Crystal; Space group; System; Method; Volume [Å³/atom]; experimental value
Pt2Se4Te2V; P-3m1; at 4 GPa; PBE+D3(BJ); 20; -
SnSi4C5; P3m1; -; GFN1-xTB (tight binding); 12; -
hafnium nitride; P63/mmc; +1.5% biaxial strain in the (0001) plane; PBEsol; 12; unstrained HfN (Fm-3m): volume = 11.53 Å³/atom (diffraction)
N4Sc3Ti; Pm-3m; -; PET-OMAD-S (machine-learned potential); 11; -
CNTaZr; R3m; -; PET-OMat-S (machine-learned potential); 12; -
HfNi2Sn2Ti; Pmn21; +4.5% biaxial strain in the (100) plane; PET-MAD-S 1.6 (machine-learned potential); 19; -
In4PSb3; P3m1; -; PBEsol; 32; -
α-V2O5; Pmmn; +1% biaxial strain in the (100) plane; PBE; 13; unstrained V2O5 (Pmmn): volume = 12.65 Å³/atom (diffraction)